Simulation summary

URuSi (Pnma), (010) facet
functional: DFT-r2SCAN
work function Φ: 3.4 eV

alpha-Bi₂O₃
functional: r²SCAN with independent particles and HSE06's gap
Abbe number Vd: 16.9
spread of the absorption onset energy E_onset between polarisations: 0.23 eV
high-frequency dielectric constant ε∞ in the independent-particle approximation: 5.44
photovoltaic efficiency limit for an absorber thickness of 500 nm: 0.5 %
α at λ = 589 nm: 0.00 per μm

Zr4AlGe (I422)
functional: DFT-PBEsol
electron-phonon-coupling-weighted log-average phonon energy: 16.8 meV
intrinsic London penetration depth: 67 nm
coherence length ξ of the defect-free superconductor: 1496 nm
λ⟨ω²⟩: 142 meV²

Cu₂ZnSnTe₃S (Cm)
functional: r²SCAN+rVV10
width of the energy window where the principal components of Re ε differ in sign: 0.00 eV
CIELAB chroma: 3
L* value: 62
color coordinate a*: -2
color coordinate b*: -2
solar absorptance αs (flat surface): 68 %

Ca₃GeO₅ (P6₃mc)
functional: Boltzmann equation in r²SCAN
ratio of coherence conductivity κc to total lattice thermal conductivity κL at 300 K (BTE with the r2SCAN functional): 11.14 %
r2SCAN anisotropy ratio (max/min) of the lattice thermal conductivity κL at 300 K: 1.03
lowest directional κL at 300 K (r2SCAN): 4.26 W m⁻¹ K⁻¹
mean phonon Γ/ω (r2SCAN, 300 K): 2.6 %
isotropic average of the lattice thermal conductivity tensor at 300 K (Boltzmann transport, r2SCAN meta-GGA): 4.34 W m⁻¹ K⁻¹

β-MoTe₂
functional: r²SCAN+rVV10
atomic volume: 26 Å³/atom
measured: MoTe2 (P63/mmc): volume = 24.96 Å³/atom (diffraction)

double perovskite Ba2MnMoO6 (Fm-3m), (111) surface
functional: r²SCAN+U
surface energy: 1.0 J/m²

BaSrNbSiO6 (F-43m)
functional: DFT-PBEsol
volumetric mass density: 6.30 g/cm^3
ΔE vs. competing phases: 177 meV atom⁻¹
D(EF): 0.36 per eV per atom

A15 Mo3Ge (Pm-3n)
functional: DFT-r2SCAN
computed bandgap energy: 0.0 eV
measured: band gap = 0 eV (A15, a metal, no gap)

Au3Pb (I4/mmm)
functional: r²SCAN, with independent particles
k (film, λ = 193 nm): 1.80
n (film, λ = 193 nm): 1.14

spinel CdIn₂O₄
functional: AMSET without the carriers' screening of phonons (r²SCAN's bands fitted to HSE06's, with spin-orbit coupling)
polar optical phonon (POP) fraction of intrinsic electron scattering at 900 K: 99 %
thermoelectric power factor (PF) anisotropy ratio, best/worst axis, with electron doping optimised for the best axis (AMSET, T = 900 K): 1.0
maximum n-type power factor along the best axis at 900 K (AMSET): 3.2 μW/(cm K²)
n-type electrical conductivity from AMSET at a carrier density of 10¹⁹ cm⁻³ and T = 900 K: 39 S/cm
electron drift mobility μ computed using AMSET at a carrier density of 10¹⁹ cm⁻³ and 900 K: 25 cm² V⁻¹ s⁻¹

Sr₂CuGeSi₂ (Fmmm), (111) facet
functional: DFT-r2SCAN
work function Φ: 3.0 eV

TiCd (P4/nmm)
functional: DFT-PBEsol
magnetic moment: 0.0 μ_B/atom

LiMg2Ag2 (Cmcm), (021) surface
functional: DFT-r2SCAN
surface energy: 0.9 J/m²

CaCo₂F₆ (P-31m)
functional: r²SCAN+U
modulus of elasticity in shear: 31 GPa
Young's modulus of elasticity: 83 GPa

TiVC2 (R-3m)
functional: DFT-r2SCAN
formation enthalpy: -0.8 eV atom⁻¹

ZnIn₂SnP₄ (I-4)
functional: DFT-r2SCAN
electronic part of the relative permittivity (εel): 10.15
lowest optical phonon frequency ω_opt(Γ): 76 cm⁻¹
highest phonon frequency at Γ with the non-analytical term correction: 354 cm⁻¹
max. principal static dielectric constant εs: 12.86

MnCo3 (Pmmn)
functional: DFT-r2SCAN
magnetic moment: 2.2 μ_B/atom
measured: Co0.75Mn0.25 (alloy, Fm-3m): saturation moment per atom = 0.5 μB (magnetisation)

LiBeP (P4/nmm)
functional: DFT-HSE06
computed lowest direct bandgap: 2.23 eV

KTa₃S₆ (P-62m), wavelength: 555, thickness: 200
functional: PBEsol, for the best-conducting or the mean polarisation
lowest plasmon resonance energy (max-conductivity or avg. polarization): 1.05 eV
photon energy at which the interband ε2 reaches 1 for the best-conducting or the mean polarization: 2.21 eV

CaCd₄In (P6/mmm)
functional: DFT-r2SCAN
volumetric mass density: 6.92 g/cm^3
ΔE vs. competing phases: 67 meV atom⁻¹
D(EF): 0.45 per eV per atom

K2TiHF7 (P21/m)
functional: r²SCAN+U+rVV10, without spin-orbit coupling, averaged at 300 K, over all directions
mean hole effective mass mh*: 18.49 m₀

Pd₇Au₅ (C2/m)
functional: Meep, on r²SCAN+rVV10
WGP extinction ratio at 365 nm: 22.8 dB
pass-axis transmittance of the wire grid at 365 nm: 66 %

zinc-blende CdS (F-43m)
functional: DFT-HSE06
computed lowest direct bandgap: 2.11 eV
measured: band gap = 2.5 eV (cubic, direct)

LaHg2 (P6/mmm)
functional: DFT-r2SCAN
remark: the magnetic order is undecided
largest local moment: 0.12 μ_B
net magnetization: 0.00 T
magnitude of the spin polarization at the Fermi level: 0.00 %
energy gain of the FM state over the most stable alternative spin configuration: -2 meV per magnetic atom

Cu₃Mg(OH)₆Cl₂ (R-3m)
functional: r²SCAN+U
formation enthalpy: -1.3 eV atom⁻¹

Ge₂SeS₂ (Cc)
functional: strained cells' levels (r²SCAN, without spin-orbit coupling)
deformation potential E_def of the valence band: 2.1 eV

double perovskite Sr₂NiWO₆ (I4/m), temperature: 300
functional: Boltzmann equation in PET-OMat, on a structure that the potential relaxed and DFT didn't
remark: without scattering by spins
MLIP-BTE ⟨κ_lat⟩ at 300 K: 1.95 W m⁻¹ K⁻¹
κL along the highest-κL direction (BTE, MLIP, 300 K): 2.43 W m⁻¹ K⁻¹
lowest principal lattice thermal conductivity (LTC) at 300 K from a phonon BTE calculation with a machine learning potential (MLP): 1.70 W m⁻¹ K⁻¹
ratio of largest to smallest principal lattice thermal conductivity at 300 K from the phonon Boltzmann equation with a machine-learnt potential: 1.43
mean phonon thermal conductivity κph at 300 K for isotopically pure material (Boltzmann transport, machine-learned force field): 1.95 W m⁻¹ K⁻¹
κL along a at 300 K (MLIP, BTE): 1.70 W m⁻¹ K⁻¹

3R-ZrCl2 (R3m)
functional: PBEsol, with HSE06's band energies
in-plane (basal) mobility of electrons in a uniaxial crystal: 100 cm² V⁻¹ s⁻¹
n-type weighted mobility μn(md*/m0)^(3/2): 250 cm² V⁻¹ s⁻¹

Sc₂V₄O₉ (P-3c1)
functional: DFT-HSE06
computed bandgap energy: 2.5 eV

Sr2Ni3Si2 (Pmma)
functional: isotropic Eliashberg theory in r²SCAN
superconducting critical temperature Tc (isotropic Migdal–Eliashberg, r2SCAN, with any spin–orbit coupling correction): 1.2 K

Zr2Si (I4/mcm)
functional: optB86b-vdW
magnetic moment: 0.0 μ_B/atom